DFT results

PET-MAD-S 1.6 (machine-learned potential) run on Al2NP (space group P3m1) finished: bulk modulus = 122 GPa
DFT (LDA) run on TiSe2 (space group P-3m1, No. 164), in the unit cell of HfSe2 finished: elastic constant C33 = 16.89 GPa, elastic constant C44 = 9.19 GPa; vs observed: unstrained TiSe2 (P-3m1): C33 = 39 GPa, C44 = 14.3 GPa
WC run on rock-salt CsF, pressure: 2 GPa finished: hole mass (harmonic mean over directions) = 1.711 m_e
DFT-PBEsol run on TaN (space group P63/mmc) finished: density = 15.24 g/cm³, mean distance to the nearest neighbour = 2.222 Å, lattice constant a = 2.892 Å, lattice constant c = 5.862 Å, mean distance from the Ta site to its 6 nearest neighbours = 2.222 Å; vs observed: a = 3.048, c = 4.918 Å (diffraction); TaN (phase not stated): density = 14.4 g/cm³
r²SCAN+rVV10 run on CdSn5O6 (space group Cm, No. 8) finished: calculated smallest direct gap = 1.470 eV
SCAN run on RuSi (space group P63/mmc, No. 194), starting prototype: wurtzite finished: volume = 16.5 Å³ per atom
DFT-PBEsol run on Si2CGe (space group P3m1, No. 156), -1.5% (0001) biaxial strain finished: density of states within about 0.4 eV of the Fermi level = 0.217 states/eV per atom
DFT-PBE run on TaNbO5 (space group Pm, No. 6), +2.4% biaxial strain in (010), no Poisson relaxation finished: energy relative to the unstrained cell = 21.66 meV/atom, mean in-plane stress, positive in tension = 9.448 GPa
DFT-PBE run on 2H-AlP finished: density = 2.304 g/cm³, mean distance to the nearest neighbour = 2.382 Å, lattice constant a = 3.888 Å, lattice constant c = 6.382 Å, mean distance from the Al site to its 4 nearest neighbours = 2.385 Å; vs observed: AlP (cubic, F-43m): density = 2.4 g/cm³ (300 K)
PET-OMat-S+D3(BJ) (machine-learned potential) run on CrI2 (space group P21), +4.5% biaxial strain in the (010) plane, other dimensions held finished: energy relative to the unstrained cell = 23.59 meV/atom, mean in-plane stress, positive in tension = 2.404 GPa
PET-MAD-S 1.6 (machine-learned potential) run on CdHgS2 (space group P3m1), +1% uniaxial strain along [0001] finished: lowest optical phonon at the zone centre (negative if imaginary) = 30.71 cm⁻¹
DFT-PBEsol run on CuAu-ordered Ga2PAs (space group P-4m2), -3% biaxial strain in the (001) plane, other dimensions held finished: lowest optical phonon at the zone centre (negative if imaginary) = 74.02 cm⁻¹
DFT-r2SCAN run on Ti2WMoC4 (space group C2/m), +3% biaxial strain in the (001) plane finished: lattice constant a = 10.54 Å, lattice constant b = 3.151 Å, lattice constant c = 5.228 Å, density = 8.227 g/cm³, mean distance to the nearest neighbour = 2.157 Å, shortest distance from Ti to its first shell of neighbours = 2.150 Å
RPBE run on 3C-SiC (space group F-43m, No. 216), [001] axis strained uniaxially by -1.2% finished: volume = 10.6 Å³ per atom; vs observed: unstrained SiC (F-43m): volume = 10.35 Å³/atom (diffraction)
PBE+D3(BJ) run on BiNbTe4 (space group P-6m2) finished: density of states within about 0.2 eV of the Fermi level = 0.865 states/eV per atom
GW (G0W0@PBEsol) run on GaN, pressure: 4 GPa finished: calculated band gap = 3.33 eV; vs observed: GaN (wurtzite, P63mc) at ambient pressure: band gap = 3.5 eV (300 K)
DFT-PBEsol run on HfMoCN (space group Pm, No. 6), +1% (001) biaxial strain finished: density of states within about 0.4 eV of the Fermi level = 0.351 states/eV per atom, energy relative to the unstrained cell = 3.492 meV/atom, mean in-plane stress, positive in tension = 4.821 GPa
r²SCAN0 run on MgTe (space group F-43m, No. 216), pressure: 3 GPa finished: calculated band gap = 4.42 eV; vs observed: MgTe (F-43m) at ambient pressure: band gap = 3.5 eV (quoted in the Experimental column of Table 1)
DFT-PBEsol run on RbAu3NI (space group P3m1, No. 156) finished: lattice constant a = 5.684 Å, lattice constant c = 6.076 Å, density = 7.984 g/cm³, mean distance to the nearest neighbour = 2.398 Å
PET-MAD-S 1.6 (machine-learned potential) run on Sc2AlBN4 (space group Cm, No. 8) finished: volume = 11.2 Å³ per atom
DFT (LDA) run on CrMoN2 (space group Cc, No. 9) (remark: doubtful) finished: volume = 8.8 Å³ per atom
PET-MAD-S 1.6 (machine-learned potential) run on MgCdSSe (space group R3m, No. 160) finished: formation energy = -1.12 eV per atom
SevenNet-l3i5+D3(BJ) (machine-learned potential) run on In2CS (space group R3m, No. 160) finished: volume = 20.7 Å³ per atom
DFT-PBE run on wüstite (FeO), [111] axis strained uniaxially by +3% finished: density of states within about 0.2 eV of the Fermi level = 0.668 states/eV per atom, mean Fermi velocity = 2.877 10⁵ m/s, spin polarisation near the Fermi level = -99.40 %, largest spin moment on one atom = 3.736 μB, energy relative to the unstrained cell = 2.668 meV/atom, uniaxial stress, positive in tension = 2.717 GPa; vs observed: FeO (Fm-3m): ordered moment = 4.03 μB (for Fe, for the composition Fe₀.₉₉O, at 8 K, by neutron diffraction, on a powder)